Formula  Case  Functional  Remark  Result  experiment
δ′-Ti2N  -  DFT-PBE  doubtful: it includes the strain energy of another functional's geometry  E_f -1.31 eV/atom  Ti2N (P42/mnm): formation enthalpy = -397.4 kJ/mol, or -1.373 eV/atom (handbook value quoted as experimental)
nisbite (NiSb2)  -  DFT-PBE  -  lattice constant a 5.233 Å; lattice parameter b 6.365 Å; lattice parameter c 3.889 Å; mass per unit volume 7.749 g/cm³; mean nearest-neighbour (NN) spacing 2.555 Å; shortest interatomic distance 2.555 Å  a = 5.17, b = 6.31, c = 3.83 Å (on the paper's own axes), density = 8.01 g/cm³ (marcasite, 298 K)
(10-10) Ru surface  t_film = 7.0 Å  DFT-PBEsol  -  surface formation energy 3.36 J/m²  -
AlAs  neutral V_As center, 32-atom simulation cell, As-rich chemical potentials  DFT (LDA)  doubtful: it includes the strain energy of another functional's geometry  defect formation enthalpy ΔHf 4.51 eV  -